First-principles data

wurtzite SiGe | MS2 | Hill shear modulus: 62.67 GPa | polycrystalline Young's modulus (Hill): 152.1 GPa | total energy with respect to the Pmma structure: 30.16 meV/atom
Sc2CaSnO6 (space group R3) | r²SCAN | electron effective mass: 0.59 m_0
Cs3CoZn2F9 (space group P63/mmc) | r²SCAN | largest on-site spin moment: 2.780 Bohr magnetons
TaNaO3 (space group No. 161) | GGA-PBEsol | E_form: -2.70 eV per atom [measured: TaNaO3 (orthorhombic perovskite, Pnma): formation enthalpy = -1378 kJ/mol, or -2.856 eV/atom (powder, 298 K, oxide melt solution calorimetry with thermochemical cycle)]
SrC2-II, -2% uniaxial strain along [001] | GGA-PBE | lattice constant a: 7.074 Å | unit-cell edge length b: 4.505 Å | cell parameter along the c axis: 7.736 Å | mass per unit volume: 3.165 g/cm3 | mean nearest-neighbour distance: 1.761 Å | shortest center-to-vertex distance in the Sr coordination polyhedron: 2.761 Å [measured: SrC2 (C2/c): a = 7.045, b = 4.468, c = 7.684 Å (powder X-ray diffraction, on the paper's own axes); unstrained SrC2 (tetragonal, I4/mmm): density = 3.2 g/cm³]
Mg6S2Se3Te (space group No. 156) | GGA-PBEsol (remark: without LO-TO splitting) | highest Γ-point phonon frequency: 376 cm^-1
TaNb2VO10 (space group Amm2) | GGA-PBEsol (remark: doubtful) | hole effective mass (harmonic mean over directions): 3.007 m_0
Hf2Ni (space group I4/mcm) | r²SCAN (remark: doubtful) | V/N: 17.6 Å³ per atom [measured: volume = 17.95 Å³/atom (diffraction)]
Ga7InSe7S (space group No. 156) | PET-OMAD-S+D3(BJ) (machine-learned potential) | C44: 12.35 GPa | polycrystalline Poisson's ratio ν (Hill average): 0.265
HgPbSeTe (space group No. 160) | rev-vdW-DF2 | calculated band gap E_g: 0.56 eV
MgCdGeSiO6 (space group R3) | r²SCAN | electron effective mass: 0.32 m_0
Mg4CaSr (space group No. 186) | GGA-PBEsol | V/N: 29.0 Å³ per atom
ScCo4Si (space group P-6m2) | PBE+D2 | density of states within about 0.2 eV of the Fermi energy: 1.163 states/eV per atom | spin polarization ratio near the Fermi energy: -60.46 % | largest on-site spin moment: 1.414 Bohr magnetons
cubic TaKO3, +1.6% biaxial strain in the (001) plane | GW (G₀W₀@LDA) | calculated band gap E_g: 3.44 eV [measured: unstrained TaKO3 (perovskite, Pm-3m): band gap = 3.5 eV (approximate)]
ReMoS2Te2 (space group No. 6), at 4 GPa | r2SCAN+rVV10 (remark: doubtful: the average over energy may be far from the value at the Fermi level itself, and can even change the other way) | density of states within about 0.4 eV of the Fermi energy: 0.202 states/eV per atom
Al3YLa2O9 (space group No. 123), +1.5% biaxial strain in the (001) plane | GGA-PBEsol (remark: doubtful) | hole effective mass (harmonic mean over directions): 0.901 m_0
NbTaCN (space group No. 156), -1.2% biaxial strain in the (10-10) plane | GGA-PBEsol | density of states within about 0.2 eV of the Fermi energy: 0.623 states/eV per atom | avg. Fermi velocity v_F: 3.774 10⁵ m/s | strain energy: 3.001 meV/atom | mean in-plane stress σ_∥ (positive = tensile): -2.726 GPa
Ni2Pt (space group No. 139) | GGA-PBE | density of states within about 0.2 eV of the Fermi energy: 1.562 states/eV per atom | avg. Fermi velocity v_F: 2.862 10⁵ m/s | spin polarization ratio near the Fermi energy: -70.81 % | largest on-site spin moment: 0.747 Bohr magnetons
Ga2PAs (space group No. 160), on the lattice of In2PAs | LDA (remark: without LO-TO splitting) | highest Γ-point phonon frequency: 272 cm^-1
SnSiSe4 (space group C2) | HSE06@PBE | calculated band gap E_g: 1.78 eV
SnSiO4 (space group Cmmm) | HSE06@PBE | calculated band gap E_g: 4.04 eV
TeMoO6 (space group P4/mbm) | HSE06@PBE | calculated band gap E_g: 1.92 eV
AlGaO3 (space group No. 155) | AM05 | hole effective mass (harmonic mean over directions): 1.764 m_0
TiHfCN (space group R3m), +1.2% uniaxial strain along [1-100] | MACE-MPA-0 (machine-learned potential) | strain energy: 2.076 meV/atom | σ_uniaxial (tensile > 0): 5.010 GPa
PbAl2BaO6 (space group No. 123) | r²SCAN | E_form: -2.42 eV per atom
CuCl (space group Fm-3m) | PBE+D3(BJ)+U | relative energy vs. the wurtzite polymorph: 76.23 meV/atom
SnSrBr4 (space group No. 129) | HSE06@PBE | calculated band gap E_g: 3.32 eV
hexagonal close-packed Pd | EAM (force field) | bulk modulus B_0: 192 GPa [measured: Pd (fcc, Fm-3m): bulk modulus = 184 GPa]
rutile WO2 (space group No. 136) | GGA-PBE (remark: doubtful: it includes the strain energy of another functional's geometry) | E_form: -1.84 eV per atom [measured: WO2 (P21/c): formation enthalpy = -570 kJ/mol, or -1.97 eV/atom (298 K)]
KSbSe2 (space group No. 13) | PET-MAD-S 1.6 (machine-learned potential) | V/N: 33.2 Å³ per atom [measured: KSbSe2 (P-1): volume = 30.48 Å³/atom (diffraction)]
GaInSc4N6 (space group No. 8) | PET-OMAD-S (machine-learned potential) | Hill shear modulus: 117.1 GPa | polycrystalline Young's modulus (Hill): 293.2 GPa | polycrystalline Poisson's ratio ν (Hill average): 0.252 | aggregate compressional wave velocity V_P: 7.948 km/s | transverse acoustic velocity v_T in polycrystalline form: 4.580 km/s | Debye temperature from elastic wave velocities: 678.5 K
Mo3WS3Te5 (space group No. 6), +1.6% biaxial strain in the (001) plane, other dimensions held | GGA-PBEsol | hole effective mass (harmonic mean over directions): 1.355 m_0